* orthorhombic CsNbWO6 (space group Imma, #74), +4.5% biaxial strain in the (100) plane: DFT-PBEsol volume 16.8 Å³/atom
* trigonal TiZrS2Se2 (space group P-3m1, #164): PBE+D3(BJ) volume 20.9 Å³/atom
* TiSiO4 (space group F-43m): BLYP volume 21.5 Å³/atom
* TiPd2Zn (space group Fm-3m): DFT-PBEsol volume 14.4 Å³/atom
* orthorhombic ZrTiO4 (space group P2_12_12, #18): DFT-PBE volume 11.6 Å³/atom
* rhombohedral AlBNSb (space group R3m, #160): PET-MAD-S 1.6 (machine-learned potential) volume 15.1 Å³/atom
* cubic Li2O (space group Fm-3m, #225), +1% biaxial strain in the (111) plane: DFT-r2SCAN volume 8.0 Å³/atom; vs measured: unstrained Li2O (Fm-3m): volume = 8.18 Å³/atom (diffraction)
* tetragonal Fe3Co2Ni (space group P4/mmm, #123): DFT-PBEsol volume 11.1 Å³/atom
* monoclinic GeSi2N4 (space group P2_1/m, #11), at 5 GPa: PET-OMAD-S (machine-learned potential) volume 10.8 Å³/atom
* orthorhombic Ti2GeSi (space group C222, #21): PET-MAD-S 1.6 (machine-learned potential) volume 16.3 Å³/atom
* monoclinic YScTa2O8 (space group P2, #3), -0.8% biaxial strain in the (001) plane: DFT-PBEsol volume 11.9 Å³/atom
* Sn2CSi (space group Pmm2): DFT-PBE (remark: doubtful: it relaxed to a cell whose proportions differ from the given one's by over 8%) volume 21.4 Å³/atom
* trigonal GaAlSbBi (space group P3m1, #156): PW91 volume 32.0 Å³/atom
* tetragonal Ga3AsSb2 (space group I-4m2, #119): PET-OMAD-S (machine-learned potential) volume 26.5 Å³/atom
* VFe3N (space group Pm-3m): DFT-PBE (remark: doubtful) volume 10.7 Å³/atom
* Ni3Pb2S2 (space group R-3m): DFT-r2SCAN volume 17.8 Å³/atom; vs measured: volume = 17.51 Å³/atom (diffraction)
* monoclinic YGa4N5 (space group C2/m, #12): DFT-r2SCAN volume 10.6 Å³/atom
* Ni3Sb (space group Pm-3m): DFT (LDA) volume 12.2 Å³/atom; vs measured: Ni3Sb (Pmmn): volume = 13.02 Å³/atom (diffraction)
* orthorhombic Ca3SiO (space group Imma, #74), +1% biaxial strain in the (001) plane: DFT-PBE volume 21.4 Å³/atom; vs measured: unstrained Ca3SiO (Pnma): volume = 20.98 Å³/atom (diffraction)
* HfTi3Si4 (space group Pm), +1.2% biaxial strain in the (001) plane: PET-OMat-S (machine-learned potential) volume 15.8 Å³/atom
* Sc2Co7B3 (space group P6/mmm): DFT-PBE volume 10.9 Å³/atom
* PdTi austenite: DFT-PBEsol volume 15.4 Å³/atom; vs measured: volume = 16.08 Å³/atom (diffraction)
* hexagonal In (space group P6_3/mmc, #194), started as P63/mmc: DFT-PBEsol volume 25.6 Å³/atom; vs measured: In (I4/mmm): volume = 25.49 Å³/atom (diffraction)
* CuAu-ordered GaAlN2, -1.5% biaxial strain in the (110) plane: SevenNet-l3i5 (machine-learned potential) volume 11.0 Å³/atom
* L12 TaCo3 (space group Pm-3m), -0.75% biaxial strain in the (110) plane: CHGNet 0.3.0 (machine-learned potential) volume 12.0 Å³/atom; vs measured: unstrained TaCo3 (Pm-3m): volume = 12.36 Å³/atom (diffraction)
* ZrSi2O6 (space group C222): PET-OMAD-S (machine-learned potential) volume 17.1 Å³/atom
* monoclinic TlAg3Se2 (space group C2/m, #12), -2.4% biaxial strain in the (001) plane: PET-OMAD-S (machine-learned potential) volume 22.2 Å³/atom
* BaSrNb2O6 (space group P4/mmm): DFT-PBE volume 13.7 Å³/atom
* monoclinic Ta3Nb2VN6 (space group Pm, #6), -2% biaxial strain in the (100) plane: DFT-PBE volume 10.3 Å³/atom
* WMoS4 (space group P-6m2): rev-vdW-DF2 volume 17.9 Å³/atom
* HfZr2N3 (space group P21/m): DFT-PBE volume 12.0 Å³/atom
* orthorhombic TaNbO4 (space group Cmmm, #65): DFT-PBEsol volume 11.7 Å³/atom